crystal	space group	system	method	remark	result	expt.
In₃Al₂PSb₄	C2	-	DFT-PBEsol	-	average electron effective mass 0.04 m0	-
Sb₂SSe₂	P3̄m1	-	rev-vdW-DF2	doubtful: the gap is so narrow that the bands may be crossed or inverted	calculated direct gap E_g,dir 0.021 eV	Sb2SSe2 (alloy, Pnma): band gap 1.25 eV (nanostructure, optical absorption)
Ru11Si5	Pm-3m	-	DFT-HSE06	-	magnetic moment 0.3 μB/atom	-
Ti₆O	P3̄1m	-1.2% biaxial strain parallel to (112̄0)	DFT-HSE06	-	D(E) averaged from about 0.2 eV below to about 0.2 eV above E_F 0.443 states/eV per atom; strain energy 4.009 meV per atom; mean biaxial stress (tension positive) -3.617 GPa	-
C15 PuRu₂	-	-	DFT-r2SCAN	doubtful	average volume per atom 18 Å³ per atom	volume 17.38 Å³/atom (diffraction)
BaCaTiSe4	P21/m	-	SevenNet-0 (machine-learned potential)	-	average volume per atom 30 Å³ per atom	-
IrPtCu₂Al₂	Fmm2	-	BLYP	-	D(E) averaged from about 0.2 eV below to about 0.2 eV above E_F 0.488 states/eV per atom	-
IrNiCu₂	C2/m	-1% biaxial strain parallel to (100)	DFT-PBEsol	-	average volume per atom 12 Å³ per atom	-
PbMg₂ZnTe₄	Pmm2	-	DFT (LDA)	-	average electron effective mass 0.50 m0	-
TiMnIrPt	Pmmm	-	DFT (LDA)	-	magnetic moment 0.5 μB/atom	-
AlB₅N₃P₃	Amm2	-	OFR2	-	calculated bandgap energy 0.0 eV	-
BaCoC₂O₆	R3̄m	alternating spin-up and spin-down (0001) planes	DFT-r2SCAN	-	magnetic moment 0.0 μB/atom	-
Ba₂PtNiO₆	Fm3̄m	-	HSE12	-	calculated bandgap energy 0.0 eV	-
VCu₃	P6₃/mmc	-	DFT-r2SCAN	-	magnetic moment 0.0 μB/atom	-
Zr4SnSe10	C2/m	-	GFN1-xTB (tight binding)	doubtful: it relaxed to a cell whose proportions differ from the given one's by over 8%	calculated bandgap energy 0.0 eV	-
SrBa3Au4	P3m1	-	DFT-r2SCAN	-	bulk modulus 21 GPa	-
delafossite PdCoO2	R-3m	+2.4% shear strain between [1-100] and [0001]	DFT-r2SCAN	-	mean nearest-neighbour distance 1.921 Å; minimum first-shell coordination distance d_min of Co 1.895 Å; longest Co bond length in the first coordination shell 1.900 Å	-
FeNiF₆	R3̄	under 4 GPa pressure	SevenNet-0 (machine-learned potential)	-	average volume per atom 11 Å³ per atom	-
Li3CrH6	C2/m	-	DFT-PBEsol	doubtful	average electron effective mass 1.32 m0	-
IrSn₂	Fm3̄m	+0.75% biaxial strain parallel to (110)	DFT (LDA)	-	D(E) averaged from about 0.2 eV below to about 0.2 eV above E_F 0.434 states/eV per atom; ⟨v_F⟩ 7.520 10⁵ m/s; strain energy 1.131 meV per atom; mean biaxial stress (tension positive) 1.171 GPa	-
Ni2Ru7	Immm	-	PET-OMat-S (machine-learned potential)	-	softest optical mode frequency at q = 0 (negative if unstable) 66.56 1/cm	-
RuIrCo	P3m1	at 12 GPa	BEEF-vdW	-	calculated bandgap energy 0.0 eV	-
ErPdBi	F-43m	-	WC	-	D(E) averaged from about 0.2 eV below to about 0.2 eV above E_F 6.170 states/eV per atom; ⟨v_F⟩ 0.373 10⁵ m/s; spin polarisation in the vicinity of the Fermi level -94.48 %; highest spin moment of any atom 2.541 μ_B	-
CrMnSb₂O₈	Cmmm	-	PET-OMat-S (machine-learned potential)	-	softest optical mode frequency at q = 0 (negative if unstable) 91.98 1/cm	-